Calculated properties

Crystal & Symmetry & Case & Theory & Remark & Result & expt. \\
\hline
hexagonal Zn3Au2Y & P6/mmm, #191 & - & PBEsol & - & E_f -0.52 eV/atom & - \\
KAg4NBr2 & R-3m & - & OFR2 & - & density of states N(E) averaged over approximately E_F ± 0.4 eV 0.176 states/eV per atom & - \\
rhombohedral Bi2ZnK4 & R-3m, #166 & - & PBEsol & doubtful & hole effective mass m_h* harmonically averaged over directions 1.379 m_e & - \\
rhombohedral PbSn2Pt3 & R32, #155 & - & LDA & - & volume 20.5 Å^3/atom & - \\
rhombohedral Al4NP3 & R3m, #160 & - & PBEsol & without LO-TO splitting & highest Γ-point phonon frequency 679 cm^-1 & - \\
rock-salt zinc monoxide & Fm-3m, #225 & uniaxially strained by +1.5% along [001] & HSE06 & - & computed minimum vertical band gap 3.635 eV & unstrained ZnO (P63mc): band gap = 3.4 eV (298 K) \\
rhombohedral SnGe & R-3m, #166 & at a pressure of 1 GPa & HSE06 & - & computed band gap 0.00 eV & - \\
BS & R3m & - & HSE06 & - & computed band gap 2.92 eV & BS (rhombohedral (r-BS), R-3m): optical gap = 3.1 eV (powder, absorption onset at 400 nm, p-type, UV-vis absorption) \\
Ga6PAs5 & P3m1 & - & LDA & doubtful: it includes the strain energy of another functional's geometry & E_f -0.32 eV/atom & - \\
tetragonal W2TaN3 & P4/mmm, #123 & - & WC & - & E_f -0.87 eV/atom & - \\
tetragonal ZnMg4Se5 & I-4m2, #119 & - & HSE06 & - & computed minimum vertical band gap 3.284 eV; hole effective mass m_h* harmonically averaged over directions 0.545 m_e & - \\
monoclinic barium diselenide & C2/c, #15 & - & r²SCAN & - & volume 33.7 Å^3/atom & volume = 33.10 Å³/atom (diffraction) \\